Q: What does vdW-DF-cx give for Sc3CrO6 (R-3)?
A: The ΔH_f is -3.3 eV atom⁻¹.

Task: estimate the RPBE result for Tl2Te (C2/c) (remark: it relaxed far from the starting structure).
Answer: ΔH_f -0.3 eV atom⁻¹
Experiment gives Tl2Te (C2/c) a formation enthalpy of -19.2 kcal/mol (298 K).

Task: estimate the HSE06 result for phenacite-type Li2WO4.
Answer: ΔH_f -2.3 eV atom⁻¹
When Li2WO4 (R-3) is measured, the formation enthalpy is -1604 kJ/mol (trigonal).

Task: estimate the revPBE result for rhombohedral TiF3 (R-3c).
Answer: ΔH_f -3.2 eV atom⁻¹
In experiments on it, the formation enthalpy is -343.1 kcal/mol (298 K).

Task: estimate the PBEsol result for FeSi-type RuGe.
Answer: ΔH_f -0.3 eV atom⁻¹

Q: What does r²SCAN+rVV10, corrected for spin-orbit coupling give for Ta4AlC3 MAX phase?
A: The ΔH_f is -0.6 eV atom⁻¹.

Task: estimate the HSE06, corrected for spin-orbit coupling result for tetragonal rutile SnO2.
Answer: ΔH_f -1.7 eV atom⁻¹
As measured, it has a formation enthalpy of -580.7 kJ/mol, or -2.006 eV/atom (tetragonal, 298 K).

Task: estimate the vdW-DF3-opt2 result for delta-CsPbI3.
Answer: ΔH_f -1.1 eV atom⁻¹
Experiment gives CsPbI3 (Pnma) a formation enthalpy of -538.9 kJ/mol (solution calorimetry in DMSO).